Calculated properties

GeSi6C7 (I-4m2, no. 119), biaxially strained by -1% in the (100) plane; DFT-PBE; calculated bandgap 1.3 eV
CsAu3Se2 (P-3m1, no. 164); DFT-PBEsol; calculated bandgap 1.5 eV
Y2Co3Ga9 (Cmcm, no. 63); DFT-PBE; average volume per atom 16 A^3/atom
V2Se5 (P2/m), at 3 GPa; DFT-PBEsol; average volume per atom 23 A^3/atom
CsRbGe2Cl6 (Pm, no. 6), under uniaxial strain of -1.6% in the [100] direction; revPBE+D3(BJ); average electron effective mass 1.15 m₀
Hf2SnSiO8 (I-4m2, no. 119); DFT-PBEsol; lowest optical-branch frequency at the BZ center (negative for an imaginary mode) 48.01 cm^-1; relative permittivity εr (electronic contribution, averaged over directions) 4.344; zero-frequency electronic refractive index (directional average) 2.084; linear birefringence (e-ray index minus o-ray index) 0.131
wurtzite InN, pressurized to 3 GPa; DFT-PBE; unit cell dimension a 3.554 angstrom; unit cell dimension c 5.741 angstrom; theoretical density 6.815 g/cm³; nearest-neighbor distance averaged over all atoms 2.166 angstrom; shortest interatomic distance involving In 2.166 angstrom [measured: InN (wurtzite, P63mc) at ambient pressure: a = 3.54, c = 5.71 Å, density 6810 kg/m³ (300 K)]
Au3In2Ag (C2/m, no. 12), pressurized to 6 GPa; rev-vdW-DF2; electronic DOS in a window of about ±0.2 eV centered on the Fermi energy 0.284 states/eV per atom
NaCd4As3 (R-3m, no. 166); DFT-r2SCAN; theoretical density 5.894 g/cm³; nearest-neighbor distance averaged over all atoms 2.742 angstrom; unit cell dimension a 4.474 angstrom; unit cell dimension c 34.00 angstrom; Na-site bond length averaged over the 12 nearest neighbours 3.351 angstrom [measured: a = 4.455, c = 33.681 Å (200 K, diffraction)]
Co2FeIn (P4/mmm); DFT-PBEsol; Fermi-surface average of vF 4.756 10⁵ m/s; largest local spin magnetic moment μ_spin 2.755 Bohr magnetons
Ge5SnSiC5 (Pm, no. 6), under uniaxial strain of -0.5% in the [010] direction; MACE-MPA-0 (machine-learned potential); average volume per atom 14 A^3/atom
TaNb3C4 (P-6m2, no. 187); MACE-MPA-0 (machine-learned potential); polycrystalline shear modulus in the Voigt-Reuss-Hill approximation 75.64 GPa; E_VRH 209.7 GPa; Poisson's ratio (Voigt–Reuss–Hill average) 0.386; longitudinal wave speed cL in a polycrystal 7.135 km s⁻¹; polycrystalline transverse sound velocity 3.072 km s⁻¹; Debye temperature derived from elastic moduli 437.8 K
In3Ga (Fm-3m); DFT-PBE; E_f 0.0 eV atom⁻¹
cristobalite-type BAsO4 (I-4, no. 82), under uniaxial strain of +2% in the [110] direction; DFT-PBE (remark: without LO-TO splitting); highest Γ-point phonon frequency 926 cm^-1
GePb3 (P-4m2, no. 115); PET-MAD-S 1.6 (machine-learned potential); average volume per atom 37 A^3/atom
Si3GeSn2 (Imm2, no. 44), under uniaxial strain of -1.5% in the [010] direction; PW91+SOC; electronic DOS in a window of about ±0.2 eV centered on the Fermi energy 0.060 states/eV per atom
Mn2CoNi (Pmmm); MEAM (force field); polycrystalline shear modulus in the Voigt-Reuss-Hill approximation 61.76 GPa; E_VRH 165.6 GPa
HfZrW2Mo2 (Imm2), +2.25% biaxial strain in the (001) plane; DFT-PBEsol; distance from zirconium to the furthest atom in its first coordination sphere 3.295 angstrom; strain along the (001) plane normal -2.417 %
Ti2N2O (Cmc2_1, no. 36); DFT (LDA); calculated lowest direct bandgap 2.144 eV
ScZnInO4 (R3m, no. 160), biaxially strained by +2% in the (0001) plane; MACE-MPA-0+D3(BJ) (machine-learned potential); average volume per atom 13 A^3/atom
Ge2InSbSe5 (R3m, no. 160); DFT (LDA) (remark: doubtful: it includes the strain energy of another functional's geometry); E_f -0.3 eV atom⁻¹
La2YLuO6 (P3m1, no. 156), biaxially strained by -3% in the (0001) plane; SevenNet-l3i5 (machine-learned potential); ΔE vs. the undeformed cell 20.81 meV atom⁻¹; direction-averaged in-plane stress σip (positive for tension) -7.726 GPa
Nb7CrN8 (P-3m1, no. 164), at the lattice parameters of Mo7CrN8; DFT-PBEsol; electronic DOS in a window of about ±0.4 eV centered on the Fermi energy 0.363 states/eV per atom
PtBi2 (I4/mmm), -1% biaxial strain in the (001) plane; PBE+D3(BJ); calculated bandgap 0.0 eV [measured: unstrained PtBi2 (phase not stated): band gap 0 eV (a metal, no gap)]
V2FeAu (P4/mmm), at 8 GPa; DFT-PBEsol; relative volume change -3.682 %
HgZnS2 (P6_3mc, no. 186), under uniaxial strain of +0.8% in the [11-20] direction; DFT-PBEsol; average volume per atom 22 A^3/atom
W3Nb (Pm-3m, no. 221); DFT-PBEsol (remark: without LO-TO splitting); highest Γ-point phonon frequency 227 cm^-1
AlCl3 (C2/m, no. 12), under uniaxial strain of -1% in the [010] direction; PBEsol+D3; ΔE vs. the undeformed cell 0.500 meV atom⁻¹; stress along the uniaxial loading direction (positive for tension) -0.797 GPa
CdHgSTe (R3m, no. 160), pressurized to 0.5 GPa; DFT-PBE; average volume per atom 31 A^3/atom
MgHgAsBr (P3m1, no. 156); DFT-PBE; average volume per atom 32 A^3/atom
NiAs-type NiTe; DFT-PBEsol; average volume per atom 18 A^3/atom [measured: volume 18.15 Å³/atom (diffraction)]
CdSnSbBi (R3m, no. 160), biaxially strained by -0.75% in the (0001) plane; DFT-PBEsol; electronic DOS in a window of about ±0.2 eV centered on the Fermi energy 0.183 states/eV per atom; ΔE vs. the undeformed cell 1.186 meV atom⁻¹; direction-averaged in-plane stress σip (positive for tension) -0.638 GPa